Task: estimate the DFT (PBE) result for high-temperature hexagonal cesium trichlorocuprate(II) (P63/mmc, no. 194).
Answer: atomic volume 28 Å³ per atom
Experiment gives CsCuCl3 (P6122) a volume of 26.94 Å³/atom (diffraction).